Computed values

| formula | space group | case | functional | remark | result | measured |
|---|---|---|---|---|---|---|
| PtSe2 (platinum diselenide) | - | two-dimensional (2D) nanosheet, two layers, parallel, Se over Pt | HSE06@PBE | - | calculated band-gap energy 1.03 eV | - |
| Rb2SnCdI6 | P4/m | - | LDA | - | effective mass of electrons 0.51 m0 | - |
| Ga3P2As | P-4m2 | - | PBEsol | - | directionally averaged hole effective mass (harmonic mean) 0.170 m0 | - |
| Cd2AsBr | - | two-dimensional (2D) nanosheet, two layers, turned 180°, Cd over Cd | SevenNet-l3i5+D3(BJ) (machine-learned potential) | - | binding energy per unit area between the two layers 0.169 J/m2 | - |
| SrSO3 | P21/m | - | PBEsol | - | lattice parameter a 4.403 Å; cell length b 5.250 Å; lattice parameter c 6.255 Å; mass per unit volume 4.006 g/cm³; nearest-neighbor distance averaged over all atoms 1.753 Å; β (conventional cell) 106.0 deg | SrSO3 (orthorhombic): density = 3.9 g/cm³ |
| LiInAu2B4C4 | P-3m1 | 2 + 2 superlattice | vdW-DF-cx | doubtful: it includes the strain energy of another functional's geometry | E_form 0.31 eV per atom | - |
| WZ indium phosphide | - | - | LDA | - | effective mass of electrons 0.05 m0 | InP (P63mc): electron mass = 0.078 m_e (nanostructure, along c, magneto-photoluminescence up to 29 T) |
| SnPbSeS | P4/mmm | - | PET-OMat-S (machine-learned potential) | - | E_form -0.48 eV per atom | - |
| D0a MoNi3 | - | - | r2SCAN | doubtful: it includes the strain energy of another functional's geometry | E_form -0.05 eV per atom | - |
| Ta2SnSiC4 | P3m1 | 3 + 3 superlattice | PBE | doubtful: it includes the strain energy of another functional's geometry | E_form 0.34 eV per atom | - |
| IrPd | Pmmm | 3 + 3 superlattice | PBEsol | - | mass per unit volume 17.40 g/cm³; nearest-neighbor distance averaged over all atoms 2.685 Å; lattice parameter a 2.718 Å; cell length b 3.841 Å; lattice parameter c 8.191 Å; Pd–neighbour distance averaged over the 12 closest atoms 2.733 Å | - |
| cubic lanthanum gallate | - | - | PBE | - | calculated band-gap energy 3.43 eV | LaGaO3 (Pnma): band gap = 4.4 eV |
| MoReS2Se2 | Cm | - | PBE+D3(BJ) | - | E_form -0.56 eV per atom | - |
| CuPt-ordered Ga2AsSb | R3m | - | PBEsol | - | calculated band-gap energy 0.00 eV | GaAs0.5Sb0.5 (alloy, F-43m): band gap = 0.81 eV |
| MnCoPdNi | Pmmm | - | r2SCAN+rVV10 | - | DOS near E_F (about ±0.4 eV) 0.618 states/eV per atom; spin polarization ratio near the Fermi energy -47.94 %; maximum local spin moment 3.706 μB | - |
| α-beryllium chloride | Ibam | - | PBE+D3(BJ) | - | V/N 22.1 Å3/atom | volume = 22.58 Å³/atom (diffraction) |